DFT results

Within r2SCAN+D3(BJ), HgMgSi2S6 (R3, rhombohedral) (remark: doubtful: it includes the strain energy of another functional's geometry) is found to have a ΔHf of -0.75 eV per atom.

Within GGA-PBE, Co2Mo3Si3 (Cmcm, orthorhombic) is found to have a ΔHf of -0.38 eV per atom.

Within GGA-PBE, NiCoFe (I4mm, tetragonal) is found to have a ΔHf of 0.00 eV per atom.

Within SevenNet-l3i5 (machine-learned potential), defect chalcopyrite CdGa2Se4 (I-4) is found to have a ΔHf of -0.62 eV per atom.

Within GGA-PBEsol, PdPtGeSi (Pmn21, orthorhombic) (remark: doubtful: it includes the strain energy of another functional's geometry) is found to have a ΔHf of -0.55 eV per atom.

Within SevenNet-0 (machine-learned potential), CdGeZn2Sn2O8 (C2/m, monoclinic) is found to have a ΔHf of -1.34 eV per atom.

Within r²SCAN, AlBi2ScO6 (R3, rhombohedral) (remark: doubtful: it includes the strain energy of another functional's geometry) is found to have a ΔHf of -2.45 eV per atom.

Na4SrCaV8O24 (P422) was studied in GGA-PBEsol, where its ΔHf equals -2.52 eV per atom.

Within AM05, PtCo (Pmma, orthorhombic) (remark: doubtful: it includes the strain energy of another functional's geometry) is found to have a ΔHf of -0.06 eV per atom. Experiment gives PtCo (P4/mmm) a formation enthalpy of -26.8 kJ/mol (ordered).

Within GGA-PBEsol, Ga2CoZr6 (P-62m, hexagonal) is found to have a ΔHf of -0.45 eV per atom.

YPaO4 (I41/amd) was studied in SCAN (remark: doubtful: it includes the strain energy of another functional's geometry), where its ΔHf equals -4.08 eV per atom.

Within GGA-PBE, Sn2ZnPt (P-3m1, trigonal) is found to have a ΔHf of -0.32 eV per atom.

HfZr2TiS8 (C222) was studied in GGA-PBE (remark: doubtful: it includes the strain energy of another functional's geometry), where its ΔHf equals -1.37 eV per atom.

BiRh4ZrLi2 (R-3m, rhombohedral) was studied in DFT-LDA, where its ΔHf equals -0.45 eV per atom.

Within vdW-DF-cx, wurtzite InN (P63mc) (remark: doubtful: it includes the strain energy of another functional's geometry) is found to have a ΔHf of -0.14 eV per atom. Experimentally, InN (P63mc) has a formation enthalpy of -4.8 kcal/mol (298 K).

YNbO4 (P2/c) was studied in GGA-PBE (remark: doubtful: it includes the strain energy of another functional's geometry), where its ΔHf equals -3.16 eV per atom.

Within SevenNet-0 (machine-learned potential), SiO2 (silicon(IV) oxide) (Pna21, orthorhombic) is found to have a ΔHf of -2.85 eV per atom. As measured, SiO2 (phase not stated) has a formation enthalpy of -910.9 kJ/mol, or -3.147 eV/atom (298 K).

NbAlAs2Br2 (Pm, monoclinic) was studied in PET-MAD-S 1.6+D3(BJ) (machine-learned potential), where its ΔHf equals -0.58 eV per atom.

Within PBEsol+D3(BJ), Cd4Hg3ZnTe8 (C2, monoclinic) (remark: doubtful: it includes the strain energy of another functional's geometry) is found to have a ΔHf of -0.13 eV per atom.

Within GGA-PBEsol, Al7Te10 (R32, rhombohedral) is found to have a ΔHf of -0.38 eV per atom.

Within DFT-LDA, MoZrLi2O6 (R-3, rhombohedral) is found to have a ΔHf of -2.82 eV per atom.

Within r²SCAN, CsCl-type CdSm (remark: doubtful: it includes the strain energy of another functional's geometry) is found to have a ΔHf of -0.31 eV per atom.

Within PET-OMat-S (machine-learned potential), Al6NbTa (C2/m, monoclinic) is found to have a ΔHf of -0.37 eV per atom.

Within PET-OMAD-S (machine-learned potential), umangite (Cu3Se2) is found to have a ΔHf of -0.13 eV per atom. Experimentally, Cu3Se2 (P-421m) has a formation enthalpy of -98.9 kJ/mol, or -0.205 eV/atom (powder, 298.15 K, calorimetry).

InGa3As2Sb2 (P3m1) was studied in PET-MAD-S 1.6 (machine-learned potential), where its ΔHf equals -0.25 eV per atom.

Within PET-OMat-S (machine-learned potential), Ge3Si3N8 (Cc, monoclinic) is found to have a ΔHf of -0.63 eV per atom.

Within GGA-PBEsol, BPS2O2 (C2, monoclinic) is found to have a ΔHf of -1.23 eV per atom.

Sn4S5Se3 (Cm, monoclinic) was studied in PBE+D3(BJ), where its ΔHf equals -0.46 eV per atom.

Within optB86b-vdW, alpha-SnO (P4/nmm) (remark: doubtful: it includes the strain energy of another functional's geometry) is found to have a ΔHf of -1.47 eV per atom. As measured, it has a formation enthalpy of -285.8 kJ/mol (298 K, Barin thermochemical tables).

PdPtFe2 (Pmmm, orthorhombic) was studied in SevenNet-0 (machine-learned potential), where its ΔHf equals -0.17 eV per atom.

RuCo (Cmcm, orthorhombic) was studied in MACE-MPA-0 (machine-learned potential), where its ΔHf equals 0.15 eV per atom.

Within GGA-PBEsol, CuZnMg2O4 (Pm, monoclinic) is found to have a ΔHf of -1.74 eV per atom.